Compound & Space group & Case & Method & Remark & Result & experiment \\
\hline
(100)-oriented LiAgMoO$_4$ surface & No. 82 & 10.1 Å thick film & r²SCAN+rVV10 & - & surface energy σ 0.4 J/m2 & - \\
Zr$_3$Ti$_2$C$_4$N & No. 44 & - & PBEsol & - & mean atomic volume 12 Å^3/atom & - \\
Zn$_{13}$Al$_2$ & No. 166 & neutral point defect Al$_\text{Zn}$ (9-fold site), 30-atom host supercell, Zn-rich regime & MS1 & doubtful: it includes the strain energy of another functional's geometry & formation energy -1.0 eV & - \\
CuAsF5 & C2/c & - & r²SCAN+D3(BJ) & - & total spin magnetic moment of the cell 4 Bohr magnetons; largest on-site spin moment 0.788 Bohr magnetons & - \\
Cu$_2$ZnSiSe$_4$ & No. 31 & point defect Sb$_\text{Si}$, 1 out of 4 & DD-r²SCANH & doubtful: a hybrid seldom loses a moment, so this one has probably kept a false state from its start & calculated width of the largest electronic gap close to E$_F$ 1.063 eV; calculated highest occupied to lowest unoccupied eigenvalue gap 0.000 eV; total spin magnetic moment of the cell 0.000 Bohr magnetons; largest on-site spin moment 0.000 Bohr magnetons & Cu2ZnSiSe4 (Pmn21): band gap = 2.35 eV (roughly, a direct gap, at room temperature, by electrolyte electroreflectance, on a single crystal) \\
Pd3AuZn4 & P4/mmm & Hg substituting for Au, 1 in 4 & LDA & - & density of electronic states g(E) within roughly 0.4 eV on either side of the Fermi level 0.287 states/eV per atom & - \\
CaMg2Hg3O6 & C2/m & - & PBEsol & - & orientationally averaged electronic relative permittivity ε$_r$,∞ 4.915; orientationally averaged refractive index in the long-wavelength limit 2.217 & - \\
Y$_6$TaNbO$_{14}$ & No. 12 & neutral point defect V$_\text{O}$ (site 1 of 5), 44-atom supercell, referenced to the pure elements & WC & doubtful: it includes the strain energy of another functional's geometry & formation energy 5.8 eV & - \\